First-principles data

Q: What does GGA-PBEsol give for In₂GaP₃ (space group Cm) ((001)-plane biaxial strain: -0.5%)?
A: The computed VBM–CBM gap is 0.84 eV.

Task: estimate the r2SCAN+D3(BJ) result for corundum-type indium sesquioxide (sheared by +1.5% between the [11̄00] and [0001] axes).
Answer: computed VBM–CBM gap 1.84 eV
Experiment gives unstrained In2O3 (rhombohedral (corundum-type), from the matched diffraction card and hexagonal indexing, R-3c) an optical gap of 3.08 eV (powder, UV-visible absorption).

Task: estimate the r²SCAN result for BaSnZr₂O₆ (space group P4/mmm) (lattice fixed to that of BaSnTi₂O₆).
Answer: computed VBM–CBM gap 3.65 eV

Task: estimate the r2SCAN+D3(BJ) result for In₂GaAlS₆ (space group P6̄m2).
Answer: computed VBM–CBM gap 0.58 eV

Task: estimate the HSE06@PBE result for sillimanite (Al2SiO5) (space group Pnma) (+2% uniaxial strain along [001]).
Answer: computed VBM–CBM gap 6.91 eV
As measured, unstrained Al2SiO5 (Pnma) has a band gap of 9.1 eV (single crystal, XPS valence edge plus core-level electron energy loss onset).

Task: estimate the r2SCAN+rVV10 result for platinum monogermanide (space group R3̄m).
Answer: computed VBM–CBM gap 0.00 eV
In experiments on PtGe (B31, Pnma), the band gap is 0 eV (a metal, no gap).

Task: estimate the HSE06@PBE result for CdSnO₂ (space group P4mm).
Answer: computed VBM–CBM gap 1.13 eV

Q: What does PBE0 give for Y₄Sb₂Te₃ (space group P4̄3m)?
A: The computed VBM–CBM gap is 1.14 eV.

Task: estimate the r2SCAN+D3(BJ) result for LiCuCl₂ (space group R3̄m) (pressurized to 9 GPa).
Answer: computed VBM–CBM gap 3.23 eV

Q: What does HSE give for Ti₂SiGeO₈ (space group Immm) (+1.5% biaxial strain parallel to (001), zero out-of-plane strain)?
A: The computed VBM–CBM gap is 2.75 eV.

Task: estimate the optB86b-vdW result for AlB2-type scandium diboride (space group P6/mmm) (uniaxial strain ∥ [11̄00]: -1.5%).
Answer: computed VBM–CBM gap 0.00 eV
In the lab, unstrained ScB2 (P6/mmm) shows a band gap of 0 eV (a metal, no gap).

Q: What does HSEsol give for PbZrN₂ (space group P3m1) (pressurized to 1.5 GPa)?
A: The computed VBM–CBM gap is 1.36 eV.

Task: estimate the HSE06@PBE result for Li₂HfWO₆ (space group R3).
Answer: computed VBM–CBM gap 4.86 eV

Task: estimate the HSE06@PBE result for Zn₃STe₂ (space group C222) ((001)-plane biaxial strain: +2.4%).
Answer: computed VBM–CBM gap 1.92 eV

Task: estimate the HSE06@PBE result for cubic perovskite lead metastannate (lattice fixed to that of CaSnO₃).
Answer: computed VBM–CBM gap 3.42 eV
In the lab, unstrained PbSnO3 (Fd-3m) shows a band gap of 2.8 eV (powder, UV-vis diffuse reflectance).

Task: estimate the SCAN result for FeCo₆Pt (space group P4/mmm) ((110)-plane biaxial strain: +1.5%).
Answer: computed VBM–CBM gap 0.00 eV